First-principles data

Q: What does PBE0 give for o-SiP?
A: The lattice constant a is 3.515 Å, the lattice constant b is 20.459 Å and the lattice constant c is 15.525 Å.
As measured, it has a = 3.526, b = 20.563, c = 13.666 Å (single crystal, 293 K, single-crystal X-ray diffraction, on the paper's own axes).

Q: What does PBE+D3 give for demicheleite-(Cl) (BiSCl)?
A: The volume is 25.3 Å³ per atom.
Experimentally, it has a volume of 25.79 Å³/atom (diffraction).

Task: estimate the vdW-DF3-opt2 result for ZnCr2O4 (Fd-3m).
Answer: isotropic shear modulus 62.6 GPa, isotropic Young's modulus 169 GPa, isotropic Poisson's ratio 0.350, elastic constant C11 258 GPa, elastic constant C12 154 GPa and elastic constant C13 154 GPa

Task: estimate the PET-OMat (a learned potential that was trained on PBE), at its own relaxed structure and not DFT's result for klockmannite CuSe (P63/mmc).
Answer: volume 20.4 Å³ per atom
When CuSe (P63/mmc) is measured, the volume is 19.31 Å³/atom (diffraction).

Task: estimate the PET-OMat (a learned potential that was trained on PBE), at its own relaxed structure and not DFT's result for Cu2MnAl Heusler alloy (Fm-3m).
Answer: volume 13.0 Å³ per atom
Experiment gives it a volume of 13.17 Å³/atom (diffraction).

Task: estimate the HSEsol result for Bi2CdS4 (C2/m).
Answer: formation energy -0.47 eV per atom

Q: What does r2SCAN+rVV10 give for Ba3Gd2P4S16 (Pbcn)?
A: The volume is 24.9 Å³ per atom.
Measurements on it find a volume of 24.87 Å³/atom (293 K, diffraction).

Task: estimate the QSGW with the vertex result for double perovskite Ba2MgWO6 (geometry: r2SCAN).
Answer: calculated least direct gap 5.49 eV

Q: What does optB88-vdW give for NaAlGe (P4/nmm)?
A: The calculated band gap is 0.00 eV.

Task: estimate the r²SCAN result for Sr2YNbO6 (P21/c).
Answer: formation energy -3.39 eV per atom

Task: estimate the AM05 result for PtAs2 (Pa-3).
Answer: longitudinal speed of sound 5.08 km/s, transverse speed of sound 2.93 km/s and Debye temperature 369 K
When it is measured, the Debye temperature is 325 K (approximate).

Task: estimate the HSE06 result for KPb2Cl5 (P21/c) (remark: it relaxed far from the starting structure).
Answer: volume 28.7 Å³ per atom
As measured, it has a volume of 27.44 Å³/atom (diffraction).

Q: What does B3LYP give for CsOs2O6 (Fd-3m)?
A: The spin moment of Os is 0.91 μB.

Task: estimate the PBE0 result for RbTbSe2 (R-3m) (using the r2SCAN-rVV10 relaxed structure) (remark: 4f levels left out).
Answer: calculated least direct gap 4.19 eV

Task: estimate the HSE06 result for delafossite LaCuO2 (R-3m) (remark: without LO-TO splitting).
Answer: highest zone-center phonon frequency 642 cm⁻¹
When it is measured, the highest zone-centre phonon is 652 cm⁻¹ (3-layer polytype, powder, Raman).

Task: estimate the r2SCAN0 result for Pb2O3 (P21/c).
Answer: calculated band gap 3.03 eV